crystal, space group, theory, result, observed
I1 Sb1 Te1, "C2/m, monoclinic", r²SCAN+rVV10, volume per atom 36 Å³/atom, volume 34.63 Å³/atom (diffraction)
Cs1 Hg1 I1, "P63/mmc, hexagonal", PBE, computed band gap E_g 2.6 eV, -
F4 Li2 Mg1, "P4122, tetragonal", r²SCAN, formation energy -3.4 eV per atom, -
F3 Pb1, "P42/mcm, tetragonal", r²SCAN+rVV10, theoretical density 7.03 g/cc; E_coh 3.77 eV per atom, -
Na2H(BH4), I-42d, r²SCAN, net magnetic moment μ 0.0 Bohr magnetons per atom, -
Nb3SbTe3, P63/m, r²SCAN+rVV10, volume per atom 26 Å³/atom, -
LiHgVO4, Imma, r²SCAN, volume per atom 13 Å³/atom, -
Al1 H6 La1, "R-3m, rhombohedral", r²SCAN, volume per atom 10 Å³/atom, -